MgY3Ir3Zn2 [Amm2]
functional: PBEsol
calculated band gap E_g: 0.00 eV

hexagonal La₂PdCuGe₂ [P6̄m2], (112̄0) face, 4.3 Å film
functional: r2SCAN
surface energy σ: 1.24 J m-2

Y2Pt2Ga [P4/mbm]
functional: PBEsol
average DOS within approximately ±0.4 eV of the Fermi level: 0.651 states/eV per atom

rhombohedral Y₂ScAlO₆ [R3̄]
functional: PBEsol
Debye temperature from elastic constants: 585.6 K

orthorhombic Ti₂Pd₃ [Cmcm], (110) face, 13.3 Å film
functional: HSE06
WF: 3.95 eV

orthorhombic CsFe₂SbP [Cmcm]
functional: HISS
net spin moment: 1.00 Bohr magnetons per atom

hexagonal Hf₅MoN₆ [P6̄m2], neutral Hf-on-Mo antisite, 48-atom cell
functional: HSE06
average DOS within approximately ±0.4 eV of the Fermi level: 0.244 states/eV per atom

NaGdS2 [R-3m], neutral Na vacancy, 28-atom cell
functional: PBEsol
net μ_spin per cell: 48 Bohr magnetons
largest single-site spin moment (m_max): 6.769 Bohr magnetons

monoclinic MgCdZn₂O₄ [P2/m]
functional: DSH
calculated largest gap near E_F: 3.256 eV
calculated HOMO-LUMO gap: 3.256 eV

monoclinic KTlI₂ [C2/m]
functional: r2SCAN
conduction-band effective mass: 0.43 m_e

rhombohedral CaPS₃ [R3̄], sheet, 2 layers
functional: r2SCAN+D3(BJ)
ionization potential (IP): 7.10 eV

Ca2Ga3Al [Cm], (010) surface, 4.5 Å film
functional: r2SCAN
surface energy σ: 0.96 J m-2

rhombohedral YSiO [R3̄m], neutral O vacancy, 24-atom cell
functional: DD-RSH-CAM
remark: doubtful
calculated largest gap near E_F: 0.712 eV

PdAuSn₆Sb₂, (100) film, about 12 Å thick (on the ordered crystal's own axes)
functional: LDA
WF: 4.44 eV

monoclinic RuRh₂Pt₆ [C2/m], (010) face, 3.9 Å film
functional: r2SCAN
surface energy σ: 2.30 J m-2

rhombohedral FeCuO₃ [R3̄], neutral O vacancy, 40-atom cell
functional: r2SCAN+rVV10
remark: not the ground state
net μ_spin per cell: 26 Bohr magnetons
largest single-site spin moment (m_max): 2.945 Bohr magnetons

HfCu2Si2 [I4/mmm], (100) surface, 3.7 Å film
functional: HSE06
remark: doubtful: it includes the strain energy of another functional's geometry
surface energy σ: 1.84 J m-2

monoclinic Co₄Ni [C2/m]
functional: MEAM (force field)
bulk modulus B_0: 203 GPa

tetragonal NdBi₂O₄I [P4/mmm]
functional: SevenNet-0 (machine-learned potential)
cell volume per atom: 19.8 Å3/atom
experimental value: volume 18.84 Å³/atom (diffraction)

cubic Cs₂SrCdCl₆ [Fm3̄m], neutral Cd-on-Sr antisite, 40-atom cell
functional: r2SCAN0
calculated largest gap near E_F: 5.826 eV
calculated HOMO-LUMO gap: 5.826 eV

orthorhombic CsKPt₂O₄ [Amm2], (010) face, 7.6 Å film
functional: HSE06
remark: doubtful: it includes the strain energy of another functional's geometry
surface energy σ: 0.14 J m-2

tetragonal MnFe₃ [P4/mmm], Cr-for-Mn substitution, 25% Cr
functional: v2-sregTM
remark: doubtful
average DOS within approximately ±0.4 eV of the Fermi level: 0.781 states/eV per atom
spin polarisation in the vicinity of the Fermi level: 25.46 %
net μ_spin per cell: 27.93 Bohr magnetons
largest single-site spin moment (m_max): 2.393 Bohr magnetons

hexagonal Sr₂CoCuP₂ [P6̄m2], (112̄0) face, 7.8 Å film
functional: r2SCAN
surface energy σ: 0.93 J m-2

trigonal Cs₃ClBr₂ [P3̄m1]
functional: PET-MAD-S 1.6+D3(BJ) (machine-learned potential)
shear modulus (VRH average): 5.70 GPa
VRH Young's modulus: 14.92 GPa
second-order elastic constant C11: 20.62 GPa
second-order elastic constant C12: 7.09 GPa
second-order elastic constant C13: 11.21 GPa
second-order elastic constant C33: 16.06 GPa